Computed values

PBE predicts that a BeCoNiGe(110) slab (F$\bar{4}$3m) (d$_{slab}$ = 3.9 Å) has a workfunction of 4.70 eV.
HSE06@PBE predicts that a two-dimensional structure of In$_2$TeSe (Cm) (thickness 1 layer) has a calculated energy band gap of 2.09 eV.
PBE predicts that a sheet of Fe4Se3S (remark: doubtful) has a workfunction of 4.29 eV.
PET-OMat-S (machine-learned potential) predicts that a neutral indium vacancy in In$_2$GaN$_3$ (C2/m) (in-plane biaxial strain of +2.25%, (10$\bar{1}$0) orientation (pseudocubic {211}), 24-atom simulation cell, elemental phases as reference) (remark: doubtful: the cells may differ in a second way, such as a distortion that only some of them made, so their differences needn't come from the stated change) has a defect formation enthalpy ΔH$_f$ of 2.91 eV.
PET-OMat-S (machine-learned potential) predicts that a Ga$_2$Al$_3$Sb$_5$(010) slab (Cm) (d$_{slab}$ = 6.6 Å) has a γ$_{surf}$ of 0.52 J m⁻².
HSE06@PBE gives a sheet of 1T-HfSe2 (P-3m1) (4 layers) a calculated energy band gap of 1.30 eV. Measurements on bulk HfSe2 (P-3m1) find a band gap of 1.1 eV.
PBE+D3(BJ) predicts that a K$_2$MgCl$_4$(100) slab (I4/mmm) (d$_{slab}$ = 7.4 Å) (remark: doubtful: it includes the strain energy of another functional's geometry) has a γ$_{surf}$ of 0.32 J m⁻².
PBE+D3(BJ) predicts that an Al$_3$PAs$_2$(11$\bar{2}$0) slab (P3m1) (d$_{slab}$ = 10.0 Å) has an E$_{vac}$ − E$_{VBM}$ of 5.43 eV.